PBEsol+DMFT gives Fe2Hf3Si4 (C2/m) a largest lasting magnetic moment of any d shell in the paramagnetic regime of 0.256 μB, a largest instantaneous d-electron local moment of 1.673 μB and a quasiparticle mass enhancement factor m*/m_b of 1.229.
PET-MAD-S 1.6 (machine-learned potential) gives hexagonal V2SiN2S2 (P-6m2) a bulk modulus B_0 of 197 GPa.
PET-MAD-S 1.6 (machine-learned potential) predicts that CdTiSO6 (P-31c) has a lowest zone-centre optic mode frequency (negative when imaginary) of 89.33 cm^-1.
rMS-RPBEl gives hexagonal Al3Cu2Y (P6/mmm) a N(E) within ~0.2 eV of E_F of 0.253 states/eV per atom.
DFT (r2SCAN) predicts that fluorite-type Sn2Pt (-0.75% biaxial strain in the (111) plane) has a N(E) within ~0.2 eV of E_F of 0.315 states/eV per atom, an average electron speed at the Fermi level of 9.222 10⁵ m/s, an E_strained − E_unstrained of 0.807 meV per atom and a mean in-plane stress (negative in compression) of -0.708 GPa.
SCAN+rVV10 gives cubic WYF6 (Fm-3m) a N(E) within ~0.2 eV of E_F of 1.709 states/eV per atom.
hybrid DFT (HSE06) gives tetragonal ZrLuN2 (P4/mmm) a computed band gap E_g of 0.00 eV.
vdW-DF-cx predicts that cubic VK2Br6 (Fm-3m) (spins ferromagnetic) has a magnetic moment per atom of 0.11 Bohr magnetons per atom.
DFT (PBEsol) gives rhombohedral Ni2PdCo5 (R3m) a N(E) within ~0.2 eV of E_F of 1.200 states/eV per atom, a degree of spin polarisation around E_F of -72.47 % and a largest on-site spin moment of 1.773 μB.
optB88-vdW predicts that tetragonal ordered In0.4Ga0.2Al0.4Sb (I-4m2) has an average volume per atom of 33.0 Å³ per atom.
DFT (PBEsol) predicts that triclinic ordered CdGeP0.5As0.5Bi (P1) (P1 order with 50% unlike pairs) has an average volume per atom of 28.2 Å³ per atom.
DFT (PBEsol) predicts that monoclinic SbAsTe3 (P21/m) has a ΔE_f of -0.03 eV atom⁻¹.
SevenNet-l3i5 (machine-learned potential) predicts that monoclinic Cu5Ni2 (C2/c) has an average volume per atom of 11.5 Å³ per atom.
hybrid DFT (HSE06) gives tetragonal BSb (P42/mnm) (+2.4% shear strain between [110] and [001]) a mean nearest-neighbour distance of 2.239 angstrom, a smallest first-neighbour distance of antimony of 2.234 angstrom and a distance from antimony to the furthest atom in its first coordination sphere of 2.293 angstrom.
DFT (r2SCAN) predicts that tetragonal GeTiO3 (P4mm) (on the lattice of GeZrO3) has a median of the energy distribution of optical transitions of 6.278 eV.
DFT (r2SCAN) gives tetragonal Al3Ag4MgCa2 (P-4m2) (on the lattice of Ca2MgAg4Ga3) a bulk modulus B_0 of 61 GPa.
DFT (PBEsol) predicts that orthorhombic Al4PtNiCo10 (Imm2) has a magnetic moment per atom of 0.80 Bohr magnetons per atom.
SevenNet-0 (machine-learned potential) predicts that tetragonal La5BaO8 (I-4) (remark: doubtful: the cell is unstable against strain in DFT) has a bulk modulus B_0 of 98 GPa.
evGW0@r2SCAN gives monoclinic SrGe3Te4 (Pm) a computed smallest direct gap of 0.872 eV and a median of the energy distribution of optical transitions of 2.741 eV.
MACE-MPA-0 (machine-learned potential) gives tetragonal CrTa2 (I4/mmm) (+0.5% uniaxial strain along [110]) an average volume per atom of 16.0 Å³ per atom.
In the lab, CO2 (Pa-3) at ambient pressure shows a volume of 14.82 Å³/atom (150 K, diffraction). r2SCAN+D4 predicts that orthorhombic CO2 (Cmce) (at 0.5 GPa) has an average volume per atom of 13.0 Å³ per atom.
DFT (PBEsol) predicts that cubic TaCsCl6 (F-43m) has a bulk modulus B_0 of 6 GPa.
DFT (PBEsol) gives corundum-type Ta2Mg4O9 (+2% biaxial strain in the (11-20) plane) an orientationally averaged effective hole mass (harmonic average) of 1.192 m0, an E_strained − E_unstrained of 7.095 meV per atom and a mean in-plane stress (negative in compression) of 5.425 GPa.
DFT-LDA predicts that HgMg2S2Se (P3m1) has an electron effective mass m* of 0.11 m0.